1. magnesium zinc sulfide MgZn₂S₃ (P6₃mc, #186), at the lattice parameters of CdZn₂S₃: LDA calculated Eg 2.06 eV
2. Si₃GeSn₂ (I4̄m2, #119), biaxial ε∥ = +1%, (001) plane: PBEsol on HSE06 bands with spin–orbit coupling one-third of the trace of the hole mobility tensor at 300 K 2466 cm²/Vs, mean in-plane hole mobility at 300 K (plane of strain) 2206 cm²/Vs, component of the hole mobility tensor normal to the strained plane at 300 K 2987 cm²/Vs
3. Mg4ZnSe5 (R3m): SCAN (remark: doubtful: it includes the strain energy of another functional's geometry) E_f -1.30 eV per atom
4. Ag2TeI4 (I4/m): r²SCAN+D3(BJ)-ATM (remark: without LO-TO splitting) top zone-centre optical mode 138 cm⁻¹
5. CsRbLi4BiSb (Pmm2), at 8 GPa: GW (G₀W₀@HSE06) calculated Eg 2.12 eV
6. intermetallic HfZn₃ (Pm3̄m, #221): LDA B0 127 GPa
7. ordered Mg₀.₅Cd₀.₅O (I4̄2d, #122), at a pressure of 12 GPa: HSE06 calculated smallest valence-to-conduction band gap at the same k-point 2.974 eV
8. nickel aluminum phosphide NiAlP (F4̄3m, #216): r2SCAN average DOS within approximately ±0.2 eV of the Fermi level 0.148 states/eV per atom
9. beryllium cadmium telluride Be₃CdTe₄ (Cm, #8): PET-OMAD-S (machine-learned potential) average volume per atom 25.0 Å³ per atom
10. CaMgSbH (P4/nmm, #129): PBEsol C44 30.87 GPa, Poisson's ratio (Voigt–Reuss–Hill average) 0.225, isotropic aggregate VP 4.590 km s⁻¹, S-wave velocity of the polycrystalline material 2.734 km s⁻¹, Debye characteristic temperature from elastic data 330.6 K
11. iron silicide FeSi₂ (Fmmm, #69): r2SCAN calculated Eg 0.00 eV [lab value: FeSi2 (orthorhombic β, Cmce): band gap = 0.85 eV (298 K, direct)]
12. pyrite-type SiO2 (Pa-3), at 6 GPa: AM05 lowest zone-center optical phonon frequency (negative if imaginary) 324.6 cm⁻¹, average ε∞ 3.979, mean long-wavelength refractive index 1.995, ne − no 0.000 [lab value: SiO2 (amorphous) at ambient pressure: electronic permittivity = 2.13; SiO2 (phase not stated) at ambient pressure: size of the birefringence = 0.009; SiO2 (quartz) at ambient pressure: refractive index = 1.544 (white light)]
13. cesium sodium mercury sulfide CsNaHgS₂ (I4̄m2, #119): r2SCAN calculated smallest valence-to-conduction band gap at the same k-point 1.275 eV
14. lanthanum scandium copper oxide LaScCu₂O₄ (P3̄m1, #164): AM05 average volume per atom 15.5 Å³ per atom
15. cadmium zirconium nitride CdZr₃N₄ (I4/mmm, #139): PBEsol average volume per atom 12.1 Å³ per atom
16. ordered Mg₀.₄Cd₀.₆S₀.₂Te₀.₈ (R3m, #160): rMS-RPBEl E_f -0.68 eV per atom
17. ordered Ga₀.₂₅Al₀.₇₅N (Pm, #6): HSE06@PBE calculated smallest valence-to-conduction band gap at the same k-point 4.905 eV [lab value: Ga0.25Al0.75N (alloy, wurtzite, P63mc): band gap = 5.25 eV (film, 300 K, deep-UV photoluminescence)]
18. BeAg2I4 (I-42m): vdW-DF3-opt2 calculated smallest valence-to-conduction band gap at the same k-point 2.282 eV
19. ZnSnSSe (R3̄m, #166): r2SCAN lowest zone-center optical phonon frequency (negative if imaginary) -68.66 cm⁻¹
20. ceria (CeO₂), +4.5% shear deformation between [001] and [110]: HSE06+BSE (remark: doubtful) lowest direct exciton binding energy 0.435 eV, first bright exciton energy EX 3.174 eV, n_BSE(589 nm) 2.721 [lab value: unstrained CeO2 (Fm-3m): refractive index = 2.18 (at 550 nm)]
21. LaAuPb (P63mc): HSE06 average volume per atom 27.1 Å³ per atom
22. cesium iridium telluride CsIrTe₂ (P6₃/mmc, #194): LDA E_f -0.55 eV per atom
23. manganese copper nitride MnCuN (P4/nmm, #129), at a pressure of 12 GPa: HSE06 (remark: doubtful: it relaxed to a cell whose proportions differ from the given one's by over 8%) total magnetic moment per atom 1.26 Bohr magnetons per atom
24. intermetallic CaTiIrIn (F4̄3m, #216): r2SCAN B0 124 GPa